First-principles data

HfMo2Ga2 in P4/mbm by DFT (r2SCAN) -> volume 16.2 Å³ per atom
Sr-Zn-Sn compound Sr₃Zn₂Sn₂ in Immm by DFT (r2SCAN) -> volume 31.0 Å³ per atom
PbCO2Cl in C2/m by DFT (PBEsol) -> volume 16.1 Å³ per atom
calcium copper antimonide Ca₂CuSb in I4/mmm by DFT (r2SCAN) -> volume 25.6 Å³ per atom
Zr-Pt-Ag compound ZrPt₆Ag in P4/mmm by DFT (PBEsol) -> volume 15.6 Å³ per atom
Sn₃SiGe₄C₈ in Fmm2 by hybrid DFT (HSE06) -> volume 13.0 Å³ per atom
Al2ScCd in I4/mmm by r2SCAN-L -> volume 18.6 Å³ per atom
Ir-Ni compound Ir₃Ni₇ in C2/m by DFT (r2SCAN) -> volume 11.6 Å³ per atom
Ga₃In₂As₃Sb₂ in Imm2 by DFT (r2SCAN) -> volume 27.4 Å³ per atom
Hg2Mg3SSe4 in Cm by DFT (r2SCAN) -> volume 26.8 Å³ per atom
Mg-In-Ga compound MgIn₂Ga₂ in P4/mbm by DFT (PBEsol) -> volume 21.8 Å³ per atom
Sc3RuAl3Sn2 in P-62m by r2SCAN+rVV10 -> volume 19.4 Å³ per atom
Au-Ag-In compound Au₄Ag₅In in C2/m by DFT (r2SCAN) -> volume 17.8 Å³ per atom
palladium gold antimonide Pd₆AuSb₂ in C2/m by DFT (r2SCAN) -> volume 16.6 Å³ per atom
Sr-Al-Sn compound Sr₃Al₂Sn₂ in Immm by PET-OMat-S (machine-learned potential) -> volume 32.1 Å³ per atom; vs experiment: volume = 31.21 Å³/atom (diffraction)
Mn-Pd-Co-Ni compound MnPdCo₃Ni₃ in Pm by PET-OMat-S (machine-learned potential) -> volume 11.7 Å³ per atom
Ir-Rh compound Ir₅Rh in Amm2 by DFT (PBEsol) -> volume 14.0 Å³ per atom
Ga₂AlSi₃P₃ in Cm by r2SCAN+D4 -> volume 20.1 Å³ per atom
silver gold tin antimonide AgAu₃Sn₄Sb₄ in P4̄3m by DFT (PBEsol) -> volume 25.4 Å³ per atom
magnesium tin oxide MgSnO₃ in R3c by MACE-MPA-0 (machine-learned potential) -> volume 11.5 Å³ per atom
ZnO2 in Pa-3 by MACE-MPA-0 (machine-learned potential) -> volume 10.3 Å³ per atom
Pb₆STe₅ in P3̄m1 by PET-OMat-S (machine-learned potential) -> volume 33.9 Å³ per atom
ZnMgSSe in Pm by DFT (r2SCAN) -> volume 22.7 Å³ per atom
Sc₃As₂Se in C2/c by DFT (r2SCAN) -> volume 20.5 Å³ per atom
PdCsO₆I in P312 by DFT (PBEsol) -> volume 17.4 Å³ per atom
manganese iron cobalt germanide Mn₅Fe₇Co₂Ge₂ in Pm by DFT (PBEsol) -> volume 11.3 Å³ per atom
Mn-Cu-Ni compound MnCu₂Ni in P4/mmm by PET-OMat-S (machine-learned potential) -> volume 12.1 Å³ per atom
Cd5ZnO6 in C2/m by r2SCAN+D3(BJ)-ATM -> volume 12.4 Å³ per atom
ThCr2Si2-type Co₂SmSi₂ by DFT (PBEsol) -> volume 14.7 Å³ per atom
ordered Cd₀.₅Hg₀.₅S in Pmc2₁ by DFT (r2SCAN) -> volume 25.7 Å³ per atom
barium gold gallium silicide BaAu₂GaSi in P4/nmm by DFT (PBEsol) -> volume 21.3 Å³ per atom
Zr6Mo3W in Amm2 by DFT (PBEsol) (remark: doubtful: it relaxed to a cell whose proportions differ from the given one's by over 8%) -> volume 18.9 Å³ per atom